Computed values

At the SevenNet-l3i5 (machine-learned potential) level, HfMoGe (Pnma) (+1.5% uniaxial strain along [010]) shows an energy relative to the unstrained cell of 0.748 meV/atom and a uniaxial stress, positive in tension of 0.894 GPa.

According to PBEsol, Ta6Cd3Ag (Amm2) has a lowest optical phonon at the zone centre (negative if imaginary) of 45.98 cm⁻¹.

At the N12 level, SnGeSiO$_6$ (P312) (-4.5% biaxial strain in the (0001) plane) shows a calculated band gap of 3.08 eV.

According to PET-MAD-S 1.6 (machine-learned potential), InB$_4$PSb$_4$ (I$\bar{4}$) has an elastic constant C44 of 78.72 GPa, a Poisson's ratio (Hill average) of 0.213, a Vickers hardness (empirical estimate) of 9.735 GPa, a longitudinal speed of sound in a polycrystal of 5.461 km/s, a transverse speed of sound in a polycrystal of 3.299 km/s and an elastic Debye temperature of 407.2 K.

According to PBEsol, Ga3AlN4 (Cm) (remark: doubtful) has a mean electronic relative permittivity of 9.227 and a long-wavelength refractive index (mean over directions) of 3.038.

According to r2SCAN, MgTlBiCl$_6$ (P312) (+2.4% biaxial strain in the (11-20) plane) (remark: without LO-TO splitting) has a highest zone-center phonon frequency of 270 cm⁻¹.

At the SOGGA level, CoCuPt$_8$ (Cmmm) shows a density of states within about 0.2 eV of the Fermi level of 1.649 states/eV per atom, a spin polarisation near the Fermi level of -19.87 % and a largest spin moment on one atom of 1.955 μB.

According to r2SCAN+D3(BJ), CuF$_3$ (C2/m) (-0.8% biaxial strain in the (001) plane) has a net magnetic moment of 0.50 μB per atom.

At the r2SCAN level, NiGe$_2$ (Pnnm) shows a density of 7.369 g/cm³, a mean distance to the nearest neighbour of 2.391 Å, a lattice constant a of 5.680 Å, a lattice constant b of 5.821 Å, a lattice constant c of 2.780 Å and a mean distance from the Ni site to its 6 nearest neighbours of 2.398 Å.

According to r2SCAN, Ti$_2$PtAuIn$_2$ (P$\bar{6}$m2) has a resistivity times mean free path, ρλ (along c) of 5.012 10⁻¹⁶ Ω m².

According to SevenNet-0 (machine-learned potential), GdOH (P4/nmm) has a formation energy of -2.21 eV per atom.

According to r2SCAN, L12 Ni$_3$Co (+2.4% biaxial strain in the (001) plane) (remark: doubtful: the cells may be in different spin or electronic states, so their differences needn't come from the stated change) has a volume of 10.7 Å³ per atom.

At the HSE06 level, alpha-BeO (+2% biaxial strain in the (10-10) plane) shows a calculated band gap of 9.16 eV. In experiments on unstrained BeO (P63mc), the band gap is 10.6 eV.

According to HSE06, SrZn2AlSi (Imm2) has a calculated band gap of 0.00 eV.

At the PBEsol level, Sr$_2$Nb$_2$O$_7$ (C2/m) (remark: without LO-TO splitting) shows a highest zone-center phonon frequency of 852 cm⁻¹. Measurements on Sr2Nb2O7 (Cmc21) find a highest zone-centre phonon of 864.9 cm⁻¹ (300 K, Raman scattering).

At the LDA level, SnGe$_4$C (I$\bar{4}$m2) shows a density of states within about 0.2 eV of the Fermi level of 0.159 states/eV per atom.